Nb2HfSi2C5 (P3m1, #156) by r²SCAN -> lowest zone-centre optic mode frequency (negative when imaginary) 46.83 cm-1
Al2ScIn3Sb6 (Pmm2, #25) by GGA-PBEsol -> lowest zone-centre optic mode frequency (negative when imaginary) 24.43 cm-1
SnCsSb (P3m1, #156) by PET-OMAD-S (machine-learned potential) (remark: doubtful: it relaxed to a cell whose proportions differ from the given one's by over 8%) -> lowest zone-centre optic mode frequency (negative when imaginary) 62.05 cm-1
Mo4CoNb (Cmm2, #35) by SevenNet-l3i5 (machine-learned potential) -> lowest zone-centre optic mode frequency (negative when imaginary) 49.55 cm-1
barium iron tantalate (Fm-3m, #225), in the Ba2AlTaO6 lattice by r²SCAN -> lowest zone-centre optic mode frequency (negative when imaginary) 138.8 cm-1
MgRbP3O6 (R3, #146) by GGA-PBEsol -> lowest zone-centre optic mode frequency (negative when imaginary) 72.92 cm-1, average ε∞ 3.007, isotropically averaged refractive index n(λ → ∞) 1.734, signed birefringence (nε − nω) 0.086
CsYRuH6 (F-43m) by N12 -> lowest zone-centre optic mode frequency (negative when imaginary) -162.3 cm-1, average ε∞ 5.730, isotropically averaged refractive index n(λ → ∞) 2.394, signed birefringence (nε − nω) 0.000
BiCaBO4 (C2/m, #12) by GGA-PBEsol -> lowest zone-centre optic mode frequency (negative when imaginary) 32.93 cm-1, average ε∞ 4.356, isotropically averaged refractive index n(λ → ∞) 2.087
CuV2ZrN (P4/mmm, #123) by PET-OMAD-S (machine-learned potential) -> lowest zone-centre optic mode frequency (negative when imaginary) 123.6 cm-1
MgCuZn2 (I4/mmm) by HSE -> lowest zone-centre optic mode frequency (negative when imaginary) 110.2 cm-1
Cu3In2ScO6 (C2/m) by PET-OMat-S (machine-learned potential) -> lowest zone-centre optic mode frequency (negative when imaginary) 63.42 cm-1, κl,avg (300 K) 11.38 W/m·K, κl,avg (300 K, no isotope scattering) 11.52 W/m·K
Al2Pd (Fm-3m, #225) by DFT-LDA -> lowest zone-centre optic mode frequency (negative when imaginary) 247.3 cm-1
InGa2B2P5 (R3m), at 1.5 GPa by r²SCAN -> lowest zone-centre optic mode frequency (negative when imaginary) 48.99 cm-1
In3BPSb3 (R3m), on the lattice of In3BAsSb3 by r²SCAN -> lowest zone-centre optic mode frequency (negative when imaginary) 32.23 cm-1
Cu2ZnSnS4 (I-4), -3% uniaxial strain along [001] by r²SCAN -> lowest zone-centre optic mode frequency (negative when imaginary) 75.27 cm-1, κl,avg (300 K) 9.748 W/m·K, κL (⊥ c, 300 K) 9.754 W/m·K, c-axis phonon thermal conductivity κph at T = 300 K 9.735 W/m·K, κl,avg (300 K, no isotope scattering) 9.858 W/m·K [measured: unstrained Cu2ZnSnS4 (I-4): thermal conductivity 5.1 W/(m K) (single crystal, 295 K, 3-omega method), thermal conductivity 4.72 W/(m K) (300 K)]
ScY2ZnC (P4/mmm, #123) by HSE -> lowest zone-centre optic mode frequency (negative when imaginary) 85.25 cm-1